When Ge substituting for Ga in AgCd2GaSe4 (I-42m) (1 in 5) is calculated with r2SCAN, the a is 6.092 Å, the unit-cell parameter c is 11.67 Å, the average bond length at the dopant site (4 nearest neighbors) is 2.509 Å and the volumetric strain based on volume per atom is 0.853 %.

When an antimony-on-phosphorus substitution (site 3 of 3) in Ca$_2$AgCu$_3$P$_4$ (P$\bar{4}$m2, No. 115) (12.5% Sb) is calculated with r2SCAN, the a is 4.180 Å, the unit-cell parameter c is 9.949 Å, the average bond length at the dopant site (5 nearest neighbors) is 2.677 Å and the volumetric strain based on volume per atom is 4.660 %.

We ran r2SCAN on Ta$_3$WC$_3$ (R3m, No. 160) and found that its a is 3.086 Å and its unit-cell parameter c is 30.57 Å.

We ran PBEsol on a (110) surface slab of Zr$_2$NbIn (about 12 Å thick) and found that its a is 4.973 Å, its b-axis length is 6.652 Å, its ⟨d$_{NN}$⟩ is 2.902 Å and its out-of-plane distance between the outermost atoms is 10.17 Å.

We ran r2SCAN+D3(BJ) on Zr$_5$S$_2$Se$_8$ (C2/m, No. 12) and found that its a is 13.87 Å, its b-axis length is 3.764 Å and its unit-cell parameter c is 14.40 Å.

When YFePdSi$_2$ (I$\bar{4}$m2, No. 119) is calculated with PBEsol, the a is 3.949 Å, the unit-cell parameter c is 9.899 Å, the crystallographic density D$_x$ is 6.612 g cm⁻³, the ⟨d$_{NN}$⟩ is 2.485 Å and the smallest interatomic separation is 2.345 Å.

When an iodine-on-selenium substitution (site 5 of 5) in Hf$_3$Pt$_2$Se$_{10}$ (C2/m, No. 12) (10% I) is calculated with r2SCAN+D3(BJ), the a is 13.70 Å, the b-axis length is 3.772 Å, the unit-cell parameter c is 14.42 Å, the average bond length at the dopant site (3 nearest neighbors) is 2.892 Å and the volumetric strain based on volume per atom is 2.530 %.

When a beryllium-on-aluminum substitution in cubic double perovskite Sr$_2$AlNbO$_6$ (1 in 4) is calculated with r2SCAN, the a is 7.800 Å, the average bond length at the dopant site (6 nearest neighbors) is 1.983 Å and the volumetric strain based on volume per atom is 0.482 %.

When TaIr$_3$ (R$\bar{3}$m, No. 166) is calculated with r2SCAN, the a is 5.533 Å and the unit-cell parameter c is 20.12 Å.

We ran r2SCAN on MnPd$_6$Bi (P4/mmm, No. 123) and found that its a is 4.013 Å and its unit-cell parameter c is 7.969 Å.

We ran r2SCAN on a germanium-on-bismuth substitution in BiInO$_3$ (Pnma, No. 62) (1 in 8) and found that its a is 6.031 Å, its b-axis length is 8.115 Å, its unit-cell parameter c is 5.562 Å, its average bond length at the dopant site (3 nearest neighbors) is 1.832 Å and its volumetric strain based on volume per atom is -0.933 %.

When a gallium-on-aluminum substitution in W$_3$Mo$_3$Al$_2$ (R32, No. 155) (1 in 8) is calculated with r2SCAN, the a is 7.012 Å, the unit-cell parameter c is 8.590 Å, the average bond length at the dopant site (12 nearest neighbors) is 2.773 Å and the volumetric strain based on volume per atom is -0.051 %.

We ran r2SCAN+rVV10 on WMoS$_2$Se$_2$ (Pmn2$_1$, No. 31) and found that its a is 3.236 Å, its b-axis length is 12.95 Å and its unit-cell parameter c is 5.594 Å.

We ran r2SCAN on B substituting for O (5-fold site) in Ca5Ir3O12 (P-62m) (1 in 24) and found that its a is 9.448 Å, its unit-cell parameter c is 3.213 Å, its average distance from the dopant site to its nearest neighbor is 1.797 Å and its volumetric strain based on volume per atom is 2.015 %.

When MgLaSn$_6$ (P4/mmm, No. 123) is calculated with r2SCAN, the a is 6.908 Å and the unit-cell parameter c is 4.447 Å.

We ran r2SCAN on HfIr$_4$Al$_3$ (P4/mmm, No. 123) and found that its a is 4.179 Å and its unit-cell parameter c is 6.645 Å.

As measured, EuFe4Al8 (I4/mmm) has a = 8.846, c = 5.084 Å (CeMn4Al8 type). We ran PBEsol on EuFe4Al8 (I4/mmm) and found that its a is 8.672 Å and its unit-cell parameter c is 4.978 Å.

We ran r2SCAN on a gallium-on-boron substitution in tusionite (MnB$_2$SnO$_6$) (1 in 8) and found that its a is 4.823 Å, its unit-cell parameter c is 15.24 Å, its average bond length at the dopant site (3 nearest neighbors) is 1.797 Å and its volumetric strain based on volume per atom is 1.495 %.

When Mg$_4$La$_2$PtAg (Amm2, No. 38) is calculated with r2SCAN, the a is 8.306 Å, the b-axis length is 4.461 Å, the unit-cell parameter c is 10.52 Å, the crystallographic density D$_x$ is 5.777 g cm⁻³, the ⟨d$_{NN}$⟩ is 2.857 Å and the smallest interatomic separation is 2.785 Å.

We ran r2SCAN on RbSr$_2$BiO$_5$ (Immm, No. 71) and found that its a is 4.233 Å, its b-axis length is 6.322 Å and its unit-cell parameter c is 11.59 Å.

When an iodine-on-tellurium substitution (3-fold site) in α-Bi$_2$Te$_3$ (1 in 21) is calculated with r2SCAN+D3(BJ), the a is 4.437 Å, the unit-cell parameter c is 31.29 Å, the average bond length at the dopant site (3 nearest neighbors) is 3.269 Å and the volumetric strain based on volume per atom is 0.987 %.

As measured, Zr5AlSn3 (P63/mcm) has a = 8.655, c = 5.871 Å. When Zr$_5$AlSn$_3$ (P6$_3$/mcm, No. 193) is calculated with r2SCAN, the a is 8.710 Å and the unit-cell parameter c is 5.898 Å.

When a lead-on-antimony substitution in half-Heusler ZrRuSb (25% Pb) is calculated with r2SCAN, the a is 6.343 Å, the average bond length at the dopant site (4 nearest neighbors) is 2.792 Å and the volumetric strain based on volume per atom is 1.351 %.

When MgCoZn$_{11}$ (P$\bar{1}$, No. 2) is calculated with r2SCAN, the a is 5.032 Å, the b-axis length is 6.409 Å and the unit-cell parameter c is 6.755 Å.